| crystal | symmetry | case | theory | result | expt. |
|---|---|---|---|---|---|
| HfCoSi | Pnma, no. 62 | - | r2SCAN meta-GGA | shear modulus 106 GPa; Young's modulus 265 GPa | - |
| vanadium oxyphosphate | P4/n, no. 85 | - | GW (G0W0@r2SCAN) | calculated band gap 4.02 eV | - |
| ordered Mg0.5Hg0.5Te | P-4m2, no. 115 | temperature: 300, mass of: Te, mass: 32.0 | Boltzmann equation in r2SCAN, with Te's mass set to 32 | share of the lattice thermal conductivity that is tunnelling between modes at 300 K by the Boltzmann equation in r2SCAN, with one element's mass changed 4.12 %; share of the heat-carrying phonons' scattering that is by four-phonon collisions at 300 K by the Boltzmann equation in r2SCAN, with one element's mass changed 30.6 %; free path beyond which half of the heat is carried at 300 K by the Boltzmann equation in r2SCAN, with one element's mass changed 10.8 nm; lattice thermal conductivity along a at 300 K by the Boltzmann equation in r2SCAN, with one element's mass changed 2.09 W/(m K); lattice thermal conductivity along b at 300 K by the Boltzmann equation in r2SCAN, with one element's mass changed 2.09 W/(m K); lattice thermal conductivity along c at 300 K by the Boltzmann equation in r2SCAN, with one element's mass changed 1.15 W/(m K) | - |
| Mg2Al2Se5 | P-3m1 | - | PBEsol, with HSE06's band energies | weighted hole mobility, the mobility times the density-of-states mass to the power 3/2 31 cm²/(V s); hole mobility in the basal plane 35 cm²/(V s) | - |
| B20 RuGe | - | - | HSE06 hybrid DFT | calculated least direct gap 0.70 eV; density 10.26 g/cm³; energy above competing phases -46 meV/atom | band gap = 0.15 eV (B20 cubic, ceramic, electrical resistivity) |
| Zn2GaO2N | P63mc | - | r2SCAN meta-GGA | net moment 0.00 μB/atom | - |
| (151) VCoB3 surface | Cmcm, no. 63 | NSP calculation | r2SCAN meta-GGA | surface energy 2.74 J/m2 | - |
| (10-2) Hf3C2O surface | C2/m, no. 12 | - | DFT (PBEsol) | surface energy 1.91 J/m2 | - |